First-principles data

Experimentally, unstrained BP (F-43m) has a volume of 11.68 Å³/atom (diffraction). DFT-PBEsol gives wurtzite boron phosphide (+1% biaxial strain parallel to (10-10)) a mean atomic volume of 11.8 Å3/atom.

PET-OMAD-S (machine-learned potential) predicts that TiNbW2N4 in Amm2 (remark: without LO-TO splitting) has an ω$_{max}$(Γ) of 623 cm-1.

DFT (r2SCAN) gives CuCoZnGa in F-43m, #216 a formation energy from the elements of -0.08 eV per atom.

MS-PBEl gives Ti$_2$RhPtIn$_2$ in P-6m2, #187 a formation energy from the elements of -0.57 eV per atom.